Within DFT-PBE, trigonal SrMn2As2 (P-3m1) (+1.6% biaxial strain in (0001), no Poisson relaxation) is found to have a magnetic moment of 0.00 μB/atom.
orthorhombic CsRbCr2F8 (Pmmn) was studied in DFT-r2SCAN, where its magnetic moment equals 0.00 μB/atom.
tetragonal Sr3ZrRuO7 (I4mm) was studied in DFT-HSE06, where its magnetic moment equals 0.17 μB/atom.
Within DFT-PBE, orthorhombic Rh2Co4Ni (Imm2) (-0.8% (100) biaxial strain) is found to have a magnetic moment of 1.13 μB/atom.
tetragonal Sr2TiCoO6 (P4/mmm) was studied in TPSS, where its magnetic moment equals 0.12 μB/atom.
Within DFT-PBE, WCrCN (I-4m2) (at 2 GPa) is found to have a magnetic moment of 0.52 μB/atom.
trigonal CuFeSe2 (P3m1) (-0.75% (0001) biaxial strain) was studied in DFT (LDA), where its magnetic moment equals 0.90 μB/atom.
orthorhombic Mn3SeTe2 (Imm2) was studied in DFT-PBE, where its magnetic moment equals 2.46 μB/atom.
tetragonal Mn6GaSnC2 (P4/mmm) was studied in WC, where its magnetic moment equals 0.68 μB/atom.
rhombohedral MnSe (R-3m) was studied in PBE0, where its magnetic moment equals 0.00 μB/atom.
Within DFT-HSE06, cubic Ba2HfRuO6 (Fm-3m) (uniaxial [001] strain of +1.5%) is found to have a magnetic moment of 0.20 μB/atom.
When Ni (Fm-3m) is measured, the saturation moment per atom is 0.6 μB (bulk value). Ni (Fm-3m) was studied in SCAN, where its magnetic moment equals 0.75 μB/atom.
Within DFT-PBEsol, WC-type VC (+2% biaxial strain in (0001), no Poisson relaxation) is found to have a magnetic moment of 0.30 μB/atom.
Within DFT-r2SCAN, trigonal Ba3Nb2VO9 (P-3m1) is found to have a magnetic moment of 0.20 μB/atom.
A free-standing 2D crystal of NiSnO2Cl2 (uniaxial Δa/a_0 = +1.5% at fixed transverse dimensions, with a the shortest lattice vector) was studied in PBE+U, where its magnetic moment equals 0.33 μB/atom.
Within DFT-r2SCAN, cubic BaMn3Sn4O12 (Im-3) is found to have a magnetic moment of 0.25 μB/atom.
monoclinic Fe4CoPtNi4 (Pm) (+3% (001) biaxial strain) was studied in DFT-PBEsol, where its magnetic moment equals 1.58 μB/atom.
monoclinic FeZn3Ge2O8 (P21/c) was studied in DFT-r2SCAN, where its magnetic moment equals 0.29 μB/atom.
V3S4 (C2/m) was studied in PBE+rVV10L, where its magnetic moment equals 0.27 μB/atom.
Within DFT-PBEsol, LiCo3O6 (C2/m) (-1% biaxial strain in the (001) plane) is found to have a magnetic moment of 0.20 μB/atom.
As measured, unstrained BaFeO3 (cubic perovskite, Pm-3m) has a saturation moment per atom of 0.7 μB (powder, in a saturating field, magnetisation). Within DFT-PBE, cubic BaFeO3 (Pm-3m) (-1% biaxial strain in the (001) plane) is found to have a magnetic moment of 0.70 μB/atom.
Within DFT-PBE, rhombohedral La2Mn5B2 (R-3m) is found to have a magnetic moment of 1.15 μB/atom.
Within WC, hexagonal CoCu (P-6m2) (-1.6% (11-20) biaxial strain) is found to have a magnetic moment of 0.83 μB/atom.
Within DFT-PBE, cubic ErS (F-43m) is found to have a magnetic moment of 1.18 μB/atom.
Measurements on unstrained Co0.5Mn0.5B (alloy, Pnma) find a saturation moment per atom of 0.4245 μB (VSM). Within DFT-r2SCAN, orthorhombic MnCoB2 (Pmn21) (uniaxial [100] strain of +1%) is found to have a magnetic moment of 0.54 μB/atom.
In the lab, Fe0.25Co0.25Ni0.25Pt0.25 (alloy, Fm-3m) shows a saturation moment per atom of 1.464 μB (magnetization isotherm at 50 K). Within WC, orthorhombic FeCoPtNi (Pmmm) is found to have a magnetic moment of 1.38 μB/atom.
Within DFT-r2SCAN, tetragonal V4CrN5 (I4/m) (at the lattice parameters of Ti4CrN5) is found to have a magnetic moment of 0.83 μB/atom.
Within BLYP, hexagonal Ni3Cu (P-6m2) is found to have a magnetic moment of 0.39 μB/atom.
Ag2FeO2F (C2/m) was studied in DFT-r2SCAN, where its magnetic moment equals 0.00 μB/atom.
Within DFT-PBEsol, tetragonal TaVO4 (P-421m) (ferromagnetically ordered) is found to have a magnetic moment of 0.33 μB/atom.
Mn2SiMoO7 (Cm) was studied in PBE+U, where its magnetic moment equals 0.91 μB/atom.
HfVO4 (Cmmm) (+1.5% biaxial strain in the (001) plane) was studied in DFT-PBEsol, where its magnetic moment equals 0.17 μB/atom.